First-principles data

We ran PET-OMat-S+D3(BJ) (machine-learned potential) on GaIn3Se2S2 in P3m1, no. 156 and found that its B0 is 30 GPa.

When the mercury zinc sulfide HgZn3S4 in P3m1, no. 156 is calculated with Stillinger-Weber (force field), the B0 is 83 GPa.

When the calcium zinc oxide CaZnO2 in P-4m2, no. 115 is calculated with PBE, the B0 is 95 GPa.

When AlIn2P2As in I-4m2, no. 119 is calculated with PBE, the B0 is 63 GPa.

We ran PET-OMat-S (machine-learned potential) on the cobalt ruthenium silicide CoRuSi2 in P4mm, no. 99 and found that its B0 is 197 GPa.

We ran PBEsol on wurtzite SiGe in P6_3mc, no. 186 and found that its B0 is 81 GPa.

When delafossite silver indium oxide is calculated with MACE-MPA-0+D3(BJ) (machine-learned potential), the B0 is 104 GPa.

As measured, ZrN (Fm-3m) has a bulk modulus of 216 GPa (single crystal, from measured single-crystal elastic constants). We ran MACE-MPA-0 (machine-learned potential) on cubic zirconium nitride and found that its B0 is 250 GPa.